Within r2SCAN+rVV10, tetragonal SrAl2Te4 (space group I422) is found to have a magnetic moment of 0.00 Bohr magnetons per atom. Within DFT (r2SCAN), CsCl-type LiPd (space group Pm-3m) is found to have a formation energy per atom of -0.39 eV per atom. Within hybrid DFT (HSE06), orthorhombic Ti3Sn2O10 (space group Cmm2) is found to have a calculated band gap of 3.40 eV. Within r2SCAN+rVV10, tetragonal HfNbN2 (space group P4/mmm) is found to have a magnetic moment of 0.00 Bohr magnetons per atom. Within DFT (r2SCAN), orthorhombic MgCoNi (space group Cmcm) is found to have a max. atomic moment of 1.82 μ_B, a volume magnetization μ0M of 0.62 T, a magnitude of the spin polarization at the Fermi level of 40 % and an energy of the lowest non-ferromagnetic order relative to the ferromagnetic state of 17 meV per magnetic atom. As measured, Al2S3 (α, P61) has a band gap of 4.1 eV (300 K). monoclinic Al2S3 (aluminium sulfide) (space group Cc) was studied in hybrid DFT (HSE06), where its calculated band gap equals 4.00 eV. Within r2SCAN+rVV10, a hexagonal CaGa5(20-21) slab (space group P6/mmm) is found to have a work function φ of 3.81 eV. monoclinic PbGe3Se4 (space group Pm) was studied in hybrid DFT (HSE06), where its calculated minimum direct band gap equals 1.41 eV. When BaCN2 (tetragonal, I4/mcm) is measured, the bulk modulus is 69 GPa (powder, 300 K, high-pressure synchrotron X-ray diffraction in diamond anvil cell). rhombohedral barium cyanamide was studied in DFT (r2SCAN), where its bulk modulus equals 40 GPa. tetragonal Tl2AsSe (space group P4/mmm) was studied in DFT (r2SCAN), where its magnetic moment equals 0.00 Bohr magnetons per atom. Sr3Al3N5 (space group P-1) was studied in evGW0 from r2SCAN, where its minimum vertical QP gap in eigenvalue-only self-consistent GW with fixed W (evGW0) equals 4.10 eV. Within DD-r2SCANH with spin-orbit coupling, orthorhombic ScInS3 (space group Cmc21) is found to have a calculated band gap of 3.03 eV. triclinic LiGeTe2 (space group P-1) was studied in DFT (r2SCAN), where its formation energy per atom equals -0.50 eV per atom. monoclinic Sr4BiO7 (space group P21) was studied in r2SCAN+rVV10 (remark: the magnetic order is undecided), where its max. atomic moment equals 0.79 μ_B, its volume magnetization μ0M equals 0.06 T and its energy of the lowest non-ferromagnetic order relative to the ferromagnetic state equals 0.0 meV per magnetic atom. orthorhombic ZnZrN2 (space group Pna21) was studied in DFT (r2SCAN), where its magnetic moment equals 0.00 Bohr magnetons per atom. hexagonal Eu3In (space group P63/mmc) was studied in r2SCAN+rVV10, where its magnetic moment equals 5.53 Bohr magnetons per atom. Within DFT (r2SCAN), a dilute Ir solute in Nb2V2C3 (space group C2/m) is found to have a solution energy of Ir relative to its pure element of 1.67 eV, an enthalpy of solution of Ir at saturation of 2.95 eV and a ΔV_rel(Ir) of 1.4 Å^3. trigonal LiMgZr (space group P-3m1) was studied in DFT (r2SCAN), where its formation energy per atom equals 0.04 eV per atom. Within the study of a defect (r2SCAN, against HSE06's band edges), interstitial Co in AgCuHgSnSe4 (space group I-4) is found to have a defect formation energy at mid-gap under the most favorable growth conditions of 0.65 eV and an interstitial formation energy at mid-gap (elemental reference) of 0.38 eV. Within band alignment in G0W0 (on r2SCAN's bands), the (01-13) surface of Bi4As2S3 (space group P-3m1) (against: CdTe) is found to have a G0W0 ionization potential of 5.30 eV, a G0W0 electron affinity of 4.42 eV, a G0W0 conduction band offset relative to CdTe of 0.07 eV, a G0W0 valence band offset (hole barrier) from CdTe of -0.99 eV and a minimum carrier injection barrier from CdTe in G0W0 of -0.99 eV. tetragonal Zr3Ge2 (space group P4/mbm) was studied in DFT (PBEsol), where its formation energy per atom equals -0.91 eV per atom. Within HSE06 with spin-orbit coupling where it matters, at 300 K, BeGa2S4 (space group I-4) is found to have a HSE06 density-of-states hole mass mdh of 1.34 mₑ. Within DFT (r2SCAN), orthorhombic CsFe2S3 (space group Cmcm) is found to have a bulk modulus of 17 GPa. Within r2SCAN+rVV10, tetragonal Ba2Sc2Ge2O (space group I4/mmm) is found to have a magnetic moment of 0.00 Bohr magnetons per atom. a monoclinic MgHf3N4(31-1) slab (space group C2/m) was studied in DFT (r2SCAN) (remark: on (31−1), next to Hf and N), where its r2SCAN H2(g) dissociative chemisorption barrier equals 0.45 eV, its r2SCAN activation energy for dissociation of adsorbed H2 equals 0.58 eV, its r2SCAN transition-state energy for H2 dissociation equals 0.45 eV and its r2SCAN dissociative adsorption energy of H2 (adjacent fragments) equals 0.15 eV. cubic Mg3Hg12FeS16 (space group I-43m) was studied in r2SCAN+rVV10, where its shear modulus μ equals 14 GPa and its Young's modulus of elasticity equals 40 GPa. a chalcopyrite lithium aluminum telluride(110) slab was studied in RPBE, where its hydrogen adsorption energy calculated with the RPBE functional equals 0.79 eV. rhombohedral CsSbF6 (cesium hexafluoroantimonate) (space group R-3) was studied in DFT (r2SCAN), where its calculated band gap equals 6.39 eV. tetragonal CrPd6Te2 (space group I-4m2) was studied in DFT (r2SCAN), where its max. atomic moment equals 3.49 μ_B, its volume magnetization μ0M equals 0.00 T, its magnitude of the spin polarization at the Fermi level equals 0.00 % and its energy of the lowest non-ferromagnetic order relative to the ferromagnetic state equals -53 meV per magnetic atom. Within r2SCAN+U, harmonic, La3TmCu28O48 (space group Fm-3) (element: Tm) is found to have a lowest optical phonon frequency at Γ from r2SCAN+U (negative if imaginary) of 89 1/cm, a highest zone-centre mode frequency from r²SCAN+U, neglecting LO–TO splitting of 621 1/cm, a lowest phonon frequency at cell-doubling wave vectors (r2SCAN+U, negative if imaginary) of 78 1/cm, a frequency of the most unstable phonon mode from r²SCAN+U (negative, or 0 if all modes are stable) of 0 1/cm, a highest lattice vibrational frequency from r2SCAN with a Hubbard U correction of 621 1/cm and a ⟨ωph⟩ (r2SCAN+U) of 367 1/cm. cubic Zn2Ti3O8 (space group P4332) was studied in DD-r2SCANH with spin-orbit coupling, where its excess of the smallest direct bandgap over the fundamental bandgap at the DD-r2SCANH level equals 0.00 eV. Within an optimally tuned hybrid (PBE-based), tetragonal Ag2InBSe4 (space group I-4) is found to have a tuned short-range exact-exchange admixture of 29.8 % and a spread Ω of the Wannier function used in the optimal tuning of 2.55 Å².